Calculated properties

HSE06+D3 gives chalcopyrite InGaP$_2$ (I$\bar{4}$2d) a cell volume per atom of 22.1 Å^3/atom.

r2SCANh predicts that In$_{12}$Ga$_{11}$Si$_2$P$_{23}$ (P3m1) has a cell volume per atom of 22.9 Å^3/atom.

r2SCAN meta-GGA predicts that RuC$_2$O$_2$Cl$_2$ (C2/c) has a cell volume per atom of 19.5 Å^3/atom.

HSE06+D3 predicts that Bi$_3$AsTe$_6$ (R3m) has a cell volume per atom of 30.6 Å^3/atom.

r2SCAN meta-GGA predicts that Cu3Te (R-3m) has a cell volume per atom of 18.5 Å^3/atom.

HSE06 hybrid DFT gives Mg$_{23}$OsMo$_8$O$_{48}$ (P1) a cell volume per atom of 10.4 Å^3/atom.

HSE06 hybrid DFT gives Bi$_2$SiO$_4$S (Pca2$_1$) a cell volume per atom of 17.1 Å^3/atom.

HSE06 hybrid DFT gives SrSO$_4$ (P2$_1$/c) a cell volume per atom of 13.1 Å^3/atom. Experiment gives SrSO4 (Pnma) a volume of 12.79 Å³/atom (diffraction).

r2SCAN+rVV10 predicts that MoFeSi (Cmcm) has a cell volume per atom of 12.3 Å^3/atom.

r2SCAN+rVV10 predicts that MgCdIn$_2$I$_6$ (P2$_1$/m) has a cell volume per atom of 35.6 Å^3/atom.

r2SCAN meta-GGA predicts that Ca$_2$NbO$_4$ (Pbca) has a cell volume per atom of 13.4 Å^3/atom.

r2SCAN meta-GGA gives Sr$_4$Ca$_2$CuNi$_4$O$_{15}$ (C2) a cell volume per atom of 12.1 Å^3/atom.

r2SCAN+rVV10 predicts that LiAl$_6$Sb$_6$I (Pmn2$_1$) has a cell volume per atom of 29.6 Å^3/atom.

HSE06 hybrid DFT predicts that cubic IrBa2SbO6 (Fm-3m, #225) has a cell volume per atom of 13.3 Å^3/atom.

r2SCAN meta-GGA predicts that ScTaN (P4/nmm) has a cell volume per atom of 13.7 Å^3/atom.

r2SCAN+U+rVV10 predicts that TlGd$_2$CuO$_4$ (P$\bar{3}$m1) has a cell volume per atom of 16.5 Å^3/atom.

r2SCAN meta-GGA predicts that LuHf$_2$(CN$_2$)N$_3$ (C2/m) has a cell volume per atom of 15.3 Å^3/atom.

r2SCAN meta-GGA predicts that Ti$_{13}$C$_{12}$ (R$\bar{3}$) has a cell volume per atom of 10.6 Å^3/atom.

HSE06+D3 gives PtOsP$_8$F$_{24}$ (R3m) a cell volume per atom of 16.0 Å^3/atom.

r2SCAN+rVV10 predicts that La$_3$AlC$_3$ (Pmma) has a cell volume per atom of 21.7 Å^3/atom.

r2SCAN+rVV10 predicts that Al$_7$Cr$_3$Te$_{14}$ (R$\bar{3}$) has a cell volume per atom of 30.1 Å^3/atom.

r2SCAN+D4 gives HAs$_3$O$_8$ (P1) a cell volume per atom of 12.3 Å^3/atom.

r2SCAN+rVV10 gives PbS (P4/ncc) a cell volume per atom of 26.5 Å^3/atom. Measurements on PbS (Fm-3m) find a volume of 26.15 Å³/atom (diffraction).

r2SCAN+rVV10 gives MgIn2S4 (Pnma) a cell volume per atom of 22.1 Å^3/atom. Experimentally, MgIn2S4 (Fd-3m) has a volume of 21.80 Å³/atom (diffraction).

r2SCAN+rVV10 gives NaMo$_8$Sb (P4/nmm) a cell volume per atom of 17.5 Å^3/atom.

r2SCAN meta-GGA predicts that MgIn$_2$Se$_4$ (I$\bar{4}$) has a cell volume per atom of 28.8 Å^3/atom.

DFT (PBEsol) gives Y$_5$TaN$_6$ (C2/m) a cell volume per atom of 13.3 Å^3/atom.

r2SCAN meta-GGA gives HfWC$_2$ (R3m) a cell volume per atom of 11.3 Å^3/atom.

r2SCAN meta-GGA predicts that KSc$_2$W$_6$Si$_6$N$_{18}$ (C2/m) has a cell volume per atom of 12.4 Å^3/atom.

PBE0 gives Sc$_5$Re$_2$O$_{12}$ (C2/m) a cell volume per atom of 11.3 Å^3/atom.

r2SCAN+rVV10 predicts that Zn$_4$In$_3$Ga$_3$As$_6$Te$_4$ (P1) has a cell volume per atom of 26.3 Å^3/atom.

r2SCAN+U gives YFe15InSi15O48 (P1) a cell volume per atom of 11.2 Å^3/atom.